First-principles data

As measured, OsSbS (P21/c) has a band gap of 1.2 eV (powder, 300 K, handbook value). Within DD-RSH-CAM with spin-orbit coupling, OsSbS (Fdd2) is found to have a calculated bandgap energy of 1.1 eV.
Within r2SCAN+rVV10, Li2HfTe3 (C2/m) is found to have a calculated bandgap energy of 0.8 eV.
In4Se5S (Imm2) was studied in r2SCAN meta-GGA, where its calculated bandgap energy equals 0.1 eV.
Within DD-r2SCANH with spin-orbit coupling, HfGe₂MoTe₃O₂F₁₆ (P1) is found to have a calculated bandgap energy of 3.8 eV.
Within r2SCAN meta-GGA, Ti₇TaAu₈ (P4mm) is found to have a calculated bandgap energy of 0.0 eV.
Cs₁₁La₁₃N₂Se₃S₂₀ (Pm) was studied in r2SCAN meta-GGA, where its calculated bandgap energy equals 1.5 eV.
Within evGW0, In₄SbP₃ (I4̄2m) is found to have a calculated bandgap energy of 1.0 eV.
Within DD-r2SCANH with spin-orbit coupling, SbI3Br2Cl6 (P-1) is found to have a calculated bandgap energy of 2.9 eV.
Within HSE06 hybrid DFT, Ag₂PbMgS₄ (I4̄) is found to have a calculated bandgap energy of 0.9 eV.
OsIrSiP₇ (Pc) was studied in DD-r2SCANH with spin-orbit coupling, where its calculated bandgap energy equals 1.4 eV.
LiYMgBN₃ (P3m1) was studied in DD-r2SCANH with spin-orbit coupling, where its calculated bandgap energy equals 4.3 eV.
Y₂Sc₂C₃ (I2₁3) was studied in HSE06 hybrid DFT, where its calculated bandgap energy equals 1.2 eV.